{"formula": "MoV2P3", "sg": "R32, #155", "xc": "RPA@r2SCAN", "heat of formation [eV/atom]": -0.78}
{"formula": "CaBaN4", "sg": "C2, #5", "case": "-3% biaxial strain in (001), no Poisson relaxation", "xc": "DFT (PBEsol)", "softest optical mode frequency at q = 0 (negative if unstable) [1/cm]": 135.2}
{"formula": "Sc3YGe4", "sg": "Cm, #8", "xc": "AM05", "heat of formation [eV/atom]": -0.89}
{"formula": "HfZr3Pd2", "sg": "P4mm", "xc": "HISS", "D(E) averaged from about 0.2 eV below to about 0.2 eV above E_F [states/eV per atom]": 0.519}
{"formula": "TiP2O6F2", "sg": "P-3m1", "case": "+0.75% biaxial strain in the (0001) plane", "xc": "HSE06+D3", "remark": "without LO-TO splitting", "highest Γ-point phonon frequency [1/cm]": 1174}
{"formula": "PbZnLa", "sg": "P63mc, #186", "xc": "optPBE-vdW", "cell volume per atom [Å3/atom]": 27.4}
{"formula": "TaTi7C4", "sg": "R3m, #160", "xc": "GFN1-xTB (tight binding)", "K_0 [GPa]": 205}
{"formula": "lonsdaleite-type Sn", "case": "-1.5% biaxial strain parallel to (0001)", "xc": "vdW-DF2", "cell volume per atom [Å3/atom]": 39.5, "observed": "unstrained Sn (I41/amd): volume = 27.06 Å³/atom (298 K, diffraction)"}
{"formula": "La2SbSe", "sg": "P4/mmm, #123", "xc": "DFT (PBEsol)", "Debye temperature from elastic constants [K]": 246.2}
{"formula": "RhHfLiSi", "sg": "F-43m, #216", "xc": "DFT-LDA", "remark": "doubtful", "electron effective mass [m_e]": 0.90}
{"formula": "BiSnIn", "sg": "F-43m, #216", "xc": "r2SCAN meta-GGA", "heat of formation [eV/atom]": 0.15}
{"formula": "Ga3PSb2", "sg": "P3m1, #156", "case": "at the lattice parameters of Ga3PAs2", "xc": "DFT (PBEsol)", "D(E) averaged from about 0.2 eV below to about 0.2 eV above E_F [states/eV per atom]": 0.048}
{"formula": "In2Sr2Si2PN5", "sg": "P1, #1", "xc": "MACE-MPA-0+D3(BJ) (machine-learned potential)", "cell volume per atom [Å3/atom]": 15.8}
{"formula": "roquesite (InCuS2)", "xc": "r2SCAN meta-GGA", "cell volume per atom [Å3/atom]": 21.2, "observed": "volume = 21.20 Å³/atom (diffraction)"}
{"formula": "In2Tl3Cl2Br3", "sg": "Cm, #8", "case": "-1.2% biaxial strain parallel to (001)", "xc": "r2SCAN meta-GGA", "E_strained − E_unstrained [meV/atom]": 0.628, "average in-plane normal stress (+ tensile, − compressive) [GPa]": -0.235}
{"formula": "Mo4STe7", "sg": "P3m1, #156", "case": "under uniaxial strain of -3% in the [0001] direction", "xc": "rVV10", "remark": "without LO-TO splitting", "highest Γ-point phonon frequency [1/cm]": 344}
{"formula": "zinc-blende BeSe", "sg": "F-43m, #216", "case": "under 20 GPa", "xc": "r2SCAN+D4", "one-third of the trace of the high-frequency dielectric tensor": 5.874, "directionally averaged long-wavelength refractive index": 2.424, "signed birefringence (n_ε − n_ω)": 0.000, "observed": "BeSe (F-43m) at ambient pressure: electronic permittivity = 6.1"}
{"formula": "Al2Mo3Nb2Ta", "sg": "C2, #5", "xc": "SevenNet-l3i5 (machine-learned potential)", "cell volume per atom [Å3/atom]": 16.5}
{"formula": "CoIrNb", "sg": "P63/mmc, #194", "case": "under 4 GPa", "xc": "TM", "cell volume per atom [Å3/atom]": 13.5}
{"formula": "MgCaRb2F6", "sg": "Fm-3m, #225", "case": "under 3 GPa", "xc": "r2SCAN meta-GGA", "remark": "without LO-TO splitting", "highest Γ-point phonon frequency [1/cm]": 510}
{"formula": "Al2BiAsTe4", "sg": "P2/m", "xc": "DFT (PBEsol)", "transverse acoustic velocity v_T in polycrystalline form [km s⁻¹]": 1.643, "Debye temperature from elastic constants [K]": 184.4}
{"formula": "HgTe", "sg": "F-43m", "case": "-2.4% biaxial strain in the (001) plane", "xc": "WC", "E_strained − E_unstrained [meV/atom]": 5.475, "average in-plane normal stress (+ tensile, − compressive) [GPa]": -1.051}
{"formula": "Ba4MgSn", "sg": "P4/mmm", "xc": "DFT (PBEsol)", "softest optical mode frequency at q = 0 (negative if unstable) [1/cm]": 27.37}
{"formula": "Ba2Rh", "sg": "P63mc", "xc": "r2SCAN meta-GGA", "cell length a [angstrom]": 4.525, "unit-cell parameter c [angstrom]": 14.63, "density [g/cm³]": 4.831, "mean nearest-neighbour distance [angstrom]": 3.056}